Simulation summary

When Fe2GeN3 (C2221) is calculated with r2SCAN meta-GGA, the total magnetic moment per atom is 0.00 μB/atom.
We ran r2SCAN meta-GGA on tetragonal PbTcO4 (I41/a, No. 88) and found that its total magnetic moment per atom is 0.00 μB/atom.
We ran DFT (PBE) on EuNi2Ru2B4 (P42mc) and found that its total magnetic moment per atom is 0.00 μB/atom.
We ran r2SCAN meta-GGA on Fe6PtGa (P4/mmm) and found that its total magnetic moment per atom is 2.12 μB/atom.
When monoclinic RbSrThF7 (P21/m, No. 11) is calculated with r2SCAN meta-GGA, the total magnetic moment per atom is 0.00 μB/atom.
We ran r2SCAN meta-GGA on rhombohedral Sc5ZnGa2 (R-3m, No. 166) and found that its total magnetic moment per atom is 0.32 μB/atom.
When orthorhombic GdNiO3 (Pnma, No. 62) is calculated with DFT (PBE), the total magnetic moment per atom is 1.60 μB/atom. When it is measured, the saturation moment per atom is 1.5 μB (powder, in a saturating field, 2 K, magnetization to 14 T).
We ran DFT (PBE) on rhombohedral ZrB (R-3m, No. 166) and found that its total magnetic moment per atom is 0.00 μB/atom.
We ran r²SCAN+U+rVV10 on monoclinic AgMnCl4 (P21/c, No. 14) and found that its total magnetic moment per atom is 0.67 μB/atom.
When monoclinic VTcCl6 (P2/m, No. 10) is calculated with r²SCAN+U+rVV10, the total magnetic moment per atom is 0.00 μB/atom.
We ran PBE+U on monoclinic NiPd2O4 (C2/m, No. 12) and found that its total magnetic moment per atom is 0.03 μB/atom.
We ran r²SCAN+rVV10 on monoclinic Pb2Hg3CrO8 (P21/c, No. 14) and found that its total magnetic moment per atom is 0.00 μB/atom.
We ran r2SCAN meta-GGA on rhombohedral AgAsF6 (R-3m, No. 166) and found that its total magnetic moment per atom is 0.00 μB/atom.
We ran r²SCAN+U+rVV10 on trigonal CoHfCl6 (P-31c, No. 163) and found that its total magnetic moment per atom is 0.00 μB/atom.
We ran r²SCAN+rVV10 on tetragonal Na2LiCuS2 (P-42m, No. 111) and found that its total magnetic moment per atom is 0.00 μB/atom.
When cubic TiCoRhSi (F-43m, No. 216) is calculated with r²SCAN+rVV10, the total magnetic moment per atom is 0.50 μB/atom.
We ran HSEsol on orthorhombic BaEr2Se4 (Pnma, No. 62) (remark: 4f moments left out) and found that its total magnetic moment per atom is 0.00 μB/atom.
We ran DFT (PBE) on Ca2GaTaO6 (P21/c) and found that its total magnetic moment per atom is 0.00 μB/atom.
When orthorhombic CrSCl (Pnma, No. 62) is calculated with DFT (PBE), the total magnetic moment per atom is 0.00 μB/atom.
We ran r2SCAN meta-GGA on rhombohedral Sr9Ca9Ni2 (R3m, No. 160) and found that its total magnetic moment per atom is 0.00 μB/atom.
We ran DFT (PBE) on hexagonal ZrCo3B2 (P6/mmm, No. 191) and found that its total magnetic moment per atom is 0.00 μB/atom.
When monoclinic Tl4SiS4 (Cc, No. 9) is calculated with r²SCAN+rVV10, the total magnetic moment per atom is 0.00 μB/atom.
We ran r2SCAN meta-GGA on La2Ni2Zn15 (R-3m) and found that its total magnetic moment per atom is 0.00 μB/atom.
We ran r2SCAN meta-GGA on hexagonal KS (P-62m, No. 189) and found that its total magnetic moment per atom is 0.00 μB/atom.